Simulation summary

## trigonal PtCuAl3 [P3m1], +1% equibiaxial strain in (0001)
AM05 results
V/N: 16 Å3/atom

## rhombohedral Co2Ni2Cu [R-3m]
r2SCAN results
magnetic moment per atom: 1.0 μB/atom

## trigonal LaLuAl2O6 [P-3m1]
PBEsol results
harmonic average of the effective mass of holes over crystal directions: 1.921 m₀

## SnGe4S5 [R3m]
PET-OMat-S (machine-learned potential) results
V/N: 22 Å3/atom

## SnSi5C6 [Cm], +1.2% biaxial strain in the (001) plane
PBEsol results
calculated E_g: 1.0 eV

## rhombohedral ordered InP0.5Sb0.5 [R3m]
PBEsol results
remark: doubtful: it includes the strain energy of another functional's geometry
formation energy per atom: -0.1 eV/atom

## triclinic ordered Sn0.625Si0.375 [P1], -2.4% equibiaxial strain in (001)
revTPSS results
V/N: 25 Å3/atom

## cubic NaLaAlTaO6 [F-43m]
CHGNet 0.3.0 (machine-learned potential) results
remark: without LO-TO splitting
highest optical phonon frequency at Γ: 930 cm-1

## orthorhombic Fe3CoB2 [Fmm2], +2.4% uniaxial strain parallel to [010]
PBE results
average DOS within approximately ±0.2 eV of the Fermi level: 0.768 states/eV per atom
spin polarisation near the Fermi level: -20.62 %
maximum site-projected spin moment: 2.029 μB
E(ε) − E(0): 5.540 meV/atom
uniaxial tensile stress (negative in compression): 7.760 GPa

## orthorhombic Li2TaNbO6 [Amm2]
PBEsol results
S-wave velocity of the polycrystalline material: 1.821 km s⁻¹
Debye temperature (elastic): 255.4 K

## chalcopyrite AgInSe2 [I-42d], pressure: 3 GPa
PBEsol results
V/N: 26 Å3/atom
observed: AgInSe2 (I-42d) at ambient pressure: volume 27.00 Å³/atom (diffraction)

## hexagonal LuAlO3 [P6_3/mmc]
PBEsol results
harmonic average of the effective mass of holes over crystal directions: 1.169 m₀

## MgZnO2 [P3m1]
PET-MAD-S 1.6 (machine-learned potential) results
V/N: 12 Å3/atom

## monoclinic Sr2CaTeO6 [C2/m]
SevenNet-0+D3(BJ) (machine-learned potential) results
V/N: 14 Å3/atom
observed: Sr2CaTeO6 (P21/c): volume 13.91 Å³/atom (diffraction)

## MoS2, sheet, -1.2% biaxial strain in its plane
r2SCAN results
IP: 6.1 eV

## monoclinic Co3Ni3Sn4TeS3 [Cm], -0.8% uniaxial strain parallel to [010]
PBEsol results
V/N: 16 Å3/atom

## tetragonal ordered Hf0.25Zr0.75O2 [I-42m], +0.75% equibiaxial strain in (110)
PBEsol results
E(ε) − E(0): 1.104 meV/atom
mean biaxial stress (tension positive): 2.079 GPa

## monoclinic SnPtS2Se2 [C2/m]
MACE-MPA-0 (machine-learned potential) results
remark: doubtful: it includes the strain energy of another functional's geometry
formation energy per atom: -0.3 eV/atom

## orthorhombic SrVSn2Si2 [Amm2]
PBEsol results
formation energy per atom: 0.2 eV/atom

## trigonal Tl4Ga4S3Se5 [P3m1], +1% equibiaxial strain in (0001)
PET-MAD-S 1.6+D3(BJ) (machine-learned potential) results
E(ε) − E(0): 1.456 meV/atom
mean biaxial stress (tension positive): 0.870 GPa

## tetragonal BaCaTi2O6 [P4/mmm]
PBEsol results
V/N: 12 Å3/atom

## SbNbC2, ultrathin sheet, in-plane uniaxial ε = +2.4%, ⊥ shortest lattice translation
PBEsol results
CBM effective mass: 0.28 m₀

## cubic PbVO3 [Pm-3m], at the lattice parameters of PbSbO3
SCAN results
magnetic moment per atom: 0.2 μB/atom

## fluorite-type CoSi2 [Fm-3m]
r2SCAN results
average DOS within approximately ±0.2 eV of the Fermi level: 0.324 states/eV per atom
mean carrier speed at the Fermi energy: 7.835 10⁵ m/s

## trigonal GaB2N3 [P3m1]
LDA results
V/N: 8 Å3/atom

## orthorhombic ZrTi2V2N5 [Immm], +0.5% equibiaxial strain in (001)
PBE results
longest center-to-vertex distance in the Ti coordination polyhedron: 2.221 Å
relative change in the (001) interplanar spacing: -0.336 %

## tetragonal TaGe2 [I4/mmm]
PBEsol results
remark: doubtful: differences from other cells or methods may come from unequal k-meshes, smearings or other settings
lowest optical phonon frequency at Γ (imaginary shown as negative): 166.7 cm-1

## orthorhombic Au2Cu2In3Sn [Pmm2], -0.5% equibiaxial strain in (001)
SevenNet-0 (machine-learned potential) results
V/N: 20 Å3/atom

## trigonal LaLuO3 [P3m1], +1.6% equibiaxial strain in (0001)
HSE06 results
calculated E_g: 5.7 eV
observed: unstrained LaLuO3 (perovskite, Pnma): optical gap 5.6 eV

## trigonal Hg6SSe5 [P3m1], at the lattice parameters of Cd6SSe5
PBEsol results
mean nearest-neighbor separation: 2.608 Å
avg. NN distance at the Hg site (4 neighbors): 2.620 Å

## cubic C [Fd-3m], +1% biaxial strain parallel to (001), zero out-of-plane strain
SCC-DFTB (tight binding) results
E(ε) − E(0): 4.700 meV/atom
mean biaxial stress (tension positive): 13.06 GPa

## orthorhombic CoNiGeSi [Pmc2_1], -1.5% equibiaxial strain in (100)
PBE results
V/N: 13 Å3/atom